Computed values

scandium sesquitelluride (Sc2Te3) in #166, 2D form, layer count 2 by vdW-DF-cx → VBM depth below vacuum 5.19 eV
(010) Zr3Ti2VC6 surface in #12, slab thickness = 4.8 Å by PBE → DOS within ~0.2 eV of E_F 0.563 states/eV per atom
Sr2CuAsO6 in #225, neutral O self-interstitial (O(i)), 40-atom supercell by PBE → DOS within ~0.4 eV of E_F 0.411 states/eV per atom
(11-20) W2Ag surface in #164, slab thickness = 6.9 Å by EAM (force field) → γ_surf 1.75 J/m²
In5AlP4As2 in #156, Sn substitutional on As (SnAs) (next to 4 In), site fraction 1/8 by PBEsol (remark: doubtful: the moment doesn't fit the electron count, so bands are partly filled on this k-mesh) → calculated occupied-unoccupied gap 0.000 eV
Sr3GaN3 in #176 by r2SCAN → volume 19.2 Å³/atom [experiment: volume = 19.25 Å³/atom (235 K, diffraction)]
cassiterite (tin(IV) oxide) by PBE → a-axis lattice constant 4.832 angstrom, c-axis lattice parameter 3.242 angstrom [experiment: a = 4.737, c = 3.186 Å (rutile, low temperature)]
Mg3Zn2CdO6 in P31m, (10-10) surface, 5.0 Å film by HSEsol → electron affinity 3.34 eV
manganese bismuthide (MnBi) in #194, (11-20) facet, slab thickness = 8.3 Å by LDA → calculated electronic band gap 0.00 eV [experiment: bulk MnBi (low-temperature phase, NiAs type, P63/mmc): band gap = 0 eV (metallic, no gap)]
Sr2CrO4Cl in Pbcm, Br substituting for Cl, 1 in 4 by PW91 (remark: doubtful: it includes the strain energy of another functional's geometry) → ΔE_sub 0.45 eV
TiTaGeSi3 in #5 by PBE → volume 14.9 Å³/atom
(010) ordered NbAs0.5P0.5 surface in #44, slab thickness = 6.8 Å by PBE → DOS within ~0.2 eV of E_F 0.562 states/eV per atom
YSc4N5 in #71, Ti substitutional on Sc (TiSc) (site 1 of 2), doped with 25% titanium by r2SCAN → a-axis lattice constant 3.181 angstrom, lattice parameter b 4.554 angstrom, c-axis lattice parameter 16.06 angstrom, average nearest-neighbor distance at the 6-coordinate dopant site 2.199 angstrom, volumetric strain based on volume per atom -4.125 %
(010) Ba3P4 surface in #43, slab thickness = 4.6 Å by PBE → electron affinity 1.76 eV
(110) chalcopyrite magnesium silicon nitride surface, slab thickness = 4.9 Å by PW91 (remark: doubtful: it includes the strain energy of another functional's geometry) → γ_surf 2.02 J/m²
SnSSe, neutral S-on-Sn antisite defect (SSn) (next to 2 S and 4 Se) in a sheet, 36-atom supercell by PBE → calculated maximum gap around the Fermi energy 0.920 eV, calculated occupied-unoccupied gap 0.920 eV
ordered Ge0.5Si2.5N4 in #6, neutral Si self-interstitial (Si(i)), 28-atom supercell by PBEsol0 → calculated maximum gap around the Fermi energy 3.496 eV, calculated occupied-unoccupied gap 0.118 eV
(010) Hf2TiN3 surface in #71, slab thickness = 6.7 Å by PBE → DOS within ~0.2 eV of E_F 0.359 states/eV per atom
SnGe7Si4 in #156 by LDA → bulk modulus 73 GPa
InGaAl2N4 in #8, Mg substitutional on Al (MgAl) (site 2 of 4), site fraction 1/8 by PBEsol (remark: doubtful) → net μ_spin per cell 0.286 μB, largest single-site spin moment (m_max) 0.052 μB
B3 aluminum monophosphide by PBE0 → calculated electronic band gap 3.02 eV [experiment: band gap = 2.45 eV (300 K)]
alpha-stannous sulfide in #62 by PBE → heat of formation -0.46 eV per atom [experiment: formation enthalpy = -24 kcal/mol, or -0.52 eV/atom (298 K)]
FeCo2O4 in #74 by PBEsol → DOS within ~0.4 eV of E_F 0.687 states/eV per atom, spin polarisation of the electronic states near the Fermi level -82.99 %, largest single-site spin moment (m_max) 2.132 μB
CoNiSi2 in P21 by revPBE (remark: doubtful: it includes the strain energy of another functional's geometry) → heat of formation -0.48 eV per atom